Calculated properties

r²SCAN gives BiLaSc2O6 (space group Cc) a shear modulus (VRH average) of 66.89 GPa, an isotropic Young's modulus in the Voigt–Reuss–Hill (VRH) scheme of 168.5 GPa, a highest Γ-point phonon frequency of the simulation cell of 689.4 cm⁻¹, an energy relative to the composition-weighted average of ScBiO3 and ScLaO3 in their Cc forms of 13.15 meV per atom, a ν (Hill average) of 0.260 and a longitudinal wave velocity of the polycrystalline aggregate of 5.629 km/s.
LDA gives ordered Mg0.8Zn0.2O (space group I4/m) ((100) biaxial strain, ε = +1%) an energy difference ΔE with respect to the unstrained lattice of 1.998 meV per atom and an avg. in-plane stress (+ = tension) of 3.419 GPa.
PET-OMat-S (machine-learned potential) gives GaPt6Hf (space group P4/mmm) a formation energy of -0.79 eV atom⁻¹.
BEEF-vdW gives ordered RbCd0.5Zn0.5Sb (space group P-6m2) a volume of 38.4 Å³ per atom.
LDA gives zinc-blende ZnS a volume of 18.7 Å³ per atom. In the lab, it shows a volume of 20.51 Å³/atom (diffraction).
GGA-PBEsol predicts that ZnCu2SiO4 (space group C2/m) has a lowest Γ-point phonon frequency excluding acoustic modes (imaginary reported as negative) of 116.6 cm⁻¹, an average lattice thermal conductivity at 300 K of 14.07 W m-1 K-1 and an average lattice thermal conductivity of the isotopically pure crystal at 300 K of 14.36 W m-1 K-1.
MACE-MPA-0 (machine-learned potential) gives Ni3La2Ge (space group P-6m2) ((0001) biaxial strain, ε = -0.5%) a lowest Γ-point phonon frequency excluding acoustic modes (imaginary reported as negative) of 70.83 cm⁻¹.
PET-OMat-S+D3(BJ) (machine-learned potential) gives ScHg2AgSe3S (space group Cm) (remark: without LO-TO splitting) a highest optical phonon frequency at Γ of 338 cm⁻¹.
PBEsol+D3(BJ) gives SnCu4Ca (space group F-43m) a formation energy of -0.27 eV atom⁻¹.
r²SCAN predicts that Sn2CdPbTe3Se (space group Pmmm) has a volume of 30.6 Å³ per atom.
r²SCAN gives Fe2RuOsSr2Si4 (space group C222) (remark: not the ground state) a N(E) within ~0.2 eV of EF of 0.408 states/eV per atom, a spin polarization near the Fermi level of -26.20 % and a max. atomic spin moment ms of 2.344 μB.
GGA-PBEsol predicts that RuAu3 (space group Cmmm) (on the lattice of RuRh3) (remark: without LO-TO splitting) has a highest optical phonon frequency at Γ of 294 cm⁻¹.